According to r²SCAN, a neutral vacant Zr site (Va_Zr) in half-Heusler BiCoZr (24-atom cell) (remark: doubtful: the moment doesn't fit the electron count, so bands are partly filled on this k-mesh) has a net spin moment of the cell of 2.486 μB and a largest spin moment on one atom of 0.942 μB.

At the GGA-PBEsol level, a neutral vacant Ga site (Va_Ga) in VGaC2 (R3m, No. 160) (28-atom cell) (remark: doubtful: the moment doesn't fit the electron count, so bands are partly filled on this k-mesh) shows a net spin moment of the cell of 1.109 μB and a largest spin moment on one atom of 0.110 μB.

At the HSE level, BiSbSe3 (R3m, No. 160) (remark: doubtful: the step to a band edge, which was taken from another method's bands, may not hold here) shows a calculated smallest direct gap of 0.215 eV.

At the GGA-PBEsol level, ordered W0.75Mo0.25N (Cm, No. 8) shows a density of states within about 0.4 eV of the Fermi level of 0.530 states/eV per atom.

According to PET-OMat-S (machine-learned potential), Ga5In2P7 (R3m, No. 160) has a formation energy of -0.34 eV/atom.

At the rev-vdW-DF2 level, substitutional vanadium (11-fold site) in Ti (P6/mmm, No. 191) (1 in 36) shows a density of states within about 0.4 eV of the Fermi level of 1.087 states/eV per atom.

At the PBE+D3(BJ) level, a Ge dopant on a Ga site (Ge_Ga) in ordered In0.5Ga0.5Se0.5Te0.5 (P-6m2, No. 187) (under -0.5% of biaxial strain in the (0001) plane (on the ordered crystal's own axes), 1 in 8) (remark: doubtful: the moment doesn't fit the electron count, so bands are partly filled on this k-mesh) shows a calculated gap between filled and empty levels of 0.000 eV.

According to RPBE, the (100) CuLaOS surface (P4/nmm, No. 129) (4.0 Å film) has an electron affinity of 2.75 eV.

At the vdW-DF-C09 level, As substituting for S (next to 1 Mo and 2 Nb) in NbWMo2S8 (Pmm2) (1 in 16) shows a density of states within about 0.4 eV of the Fermi level of 0.320 states/eV per atom.

At the GGA-PBEsol level, an As dopant on a Si site (As_Si) (next to 4 Pd, 2 Pt and 2 Si) in PdPtSi2 (Pmc21, No. 26) (under +2.4% of biaxial strain in the (010) plane (on the ordered crystal's own axes), 12.5% As) shows a density of states within about 0.4 eV of the Fermi level of 0.296 states/eV per atom.

At the LDA level, TaNa3Sb2O9 (P-3m1, No. 164) (remark: doubtful) shows a hole mass (harmonic mean over directions) of 1.302 m_e.

According to LDA, the (010) ordered In0.4Ga0.2Al0.4As surface (Cm, No. 8) (8.3 Å film) has an electron affinity of 4.26 eV.

According to r²SCAN, an As dopant on a Ge site (As_Ge) in wurtzite Si0.5Ge0.5 (5.56% As) has a lattice constant a of 3.914 Å, a lattice constant c of 6.416 Å, a mean distance from the doped site to its 4 nearest neighbours of 2.437 Å and a change in volume per atom of -0.006 %.

At the r2SCAN+rVV10 level, Bi substituting for Te (site 1 of 2) in a sheet of GeSb2Se2Te2 (1 in 8) (remark: doubtful) shows a net spin moment of the cell of 0.995 μB.

At the MACE-MPA-0+D3(BJ) (machine-learned potential) level, ordered Cd0.5Zn0.5Te0.25Se0.75 (Fmm2, No. 42) shows a transverse speed of sound in a polycrystal of 1.746 km/s and an elastic Debye temperature of 194.7 K.

Experimentally, GeSe (orthorhombic layered, Pnma) has an ionisation energy of 5.48 eV (XPS). According to HSE06@PBE, the (11-20) rhombohedral GeSe surface (R3m, No. 160) (9.8 Å film) has an ionization energy of 4.88 eV.

According to PBE+D3(BJ), an ultrathin sheet of Hg2AsI (R3m, No. 160) (1 layer) has a cleavage energy of 0.29 J/m2.

According to PBEsol+D3(BJ), Al2NP (P3m1, No. 156) has a calculated gap between filled and empty levels of 0.000 eV.

According to GGA-PBEsol, the (100) TiZrN surface (Cmmm, No. 65) (6.9 Å film) has a density of states within about 0.2 eV of the Fermi level of 0.707 states/eV per atom.

According to PET-OMAD-S (machine-learned potential), TiAlC2 (R-3m) has a volume of 9.8 Å³/atom.

At the LDA level, a Bi dopant on a Ge site (Bi_Ge) (next to 1 S and 2 Se) in ordered Sn0.25Ge0.75S0.25Se0.75 (Pm, No. 6) (1 in 12) shows a calculated widest gap near the Fermi level of 0.492 eV and a calculated gap between filled and empty levels of 0.000 eV.

According to GGA-PBE, TiMoN2 (P-3m1) has a lattice constant a of 2.862 Å, a lattice constant c of 5.568 Å, a density of 7.222 g/cm³, a mean distance to the nearest neighbour of 2.146 Å and a mean distance from Ti to its 6 nearest neighbours of 2.132 Å.

At the PBE+D3(BJ) level, the neutral Mo self-interstitial (Mo_i) in ordered W0.75Mo0.25S2 (P-6m2, No. 187) (48-atom cell) (remark: doubtful: the moment doesn't fit the electron count, so bands are partly filled on this k-mesh) shows a net spin moment of the cell of 0.870 μB and a largest spin moment on one atom of 0.296 μB.

According to HSE, a sheet of rhombohedral SbI3 (R-3) (3 layers) has an electron affinity of 3.83 eV.